Calculated properties

crystal  space group  system  method  calculated band gap [eV]  experiment
Cu₂CdSiS₃Se(010)  Cm  11.6 Å film  HSE06  2.44  -
TaW2Mo  P4mm  (110) surface, 6.7 Å film  HSE06  0.00  -
ZrSe  Cmcm  -  HSE06  0.00  -
Na₅AuBrCl₃  Cm  -  r2SCAN  3.24  -
SrSnS₂(010)  Cm  8.8 Å film  HSE06  1.41  -
BaPdZnSb₂(110)  P4/nmm  4.8 Å film  HSE06  0.00  -
GaAlTe₃(010)  Cc  12.6 Å film  r2SCAN  0.91  -
Ti₂TaGe(110)  P4/mmm  11.7 Å film  HSE12+SOC  0.00  -
PdAuSnSb  -  (11-20) film, about 8 Å thick, with In for the outermost Sn  PBEsol  0.00  -
SrLa₂Cu₆(101̄0)  P6/mmm  6.4 Å film  HSE06  0.00  -
HfTi₇N₄(010)  Imm2  10.4 Å film  PBEsol  0.00  -
Ca₆Pd₂Ge(101̄0)  P6̄2m  20.1 Å film  HSE06  0.00  -
MnGaGe  P4/nmm  -  SOGGA  0.00  -
SrCuGe(112̄0)  P6₃/mmc  6.2 Å film  HISS  0.00  -
TlAg₃Al₂F₁₀  Pmm2  -  vdW-DF3-opt1  2.12  -
LiAg₃Ru₂O₆(010)  C2/m  8.9 Å film  PBEsol  0.00  bulk LiAg3Ru2O6 (C2/m): band gap = 0.1 eV (powder, optical conductivity)
V₈N(100)  P4₂/mnm  17.2 Å film  SOGGA  0.00  -
TaNb₂O₆(001)  P4₂/mnm  4.4 Å film  r2SCAN+D3(BJ)  0.00  -
BaCaPt(100)  P4/nmm  4.7 Å film  r2SCAN  0.00  -
Y4Fe4InGa  C2/m  -  r2SCAN+rVV10  0.00  -
CsI₂  C2/m  -  HSE06  2.50  -
Co₂ZnSi  -  (110) thin film, about 11 Å thick (on the ordered crystal's own axes), with Ir for the outermost Co  HSEsol  0.00  -
Ca2Mg5Y  I4/mmm  -  HSE06  0.00  -
ZrRuIn(001)  Cmcm  11.0 Å film  HSE06  0.00  -
TaCo  Cmcm  (110) surface, 12.7 Å film  HISS  0.00  -
GeSbTe  Pnna  -  HSE06+D3(BJ)  1.18  -
FeMoCo16  C2/m  -  HSE06  0.00  -
W₂Mo₅(101)  I4/mmm  9.3 Å film  HSE06  0.00  -
V3W3Ge2  R32  (10-10) surface, 3.9 Å film  vdW-DF3-opt2  0.00  -
Ag₇Cu₂(100)  P1̄  19.2 Å film  HISS  0.00  -
Ag2HgSiS3Te  Cm  -  r2SCAN  0.50  -
Sr2InAu3Sn4  P-4m2  -  r2SCAN+SOC  0.00  -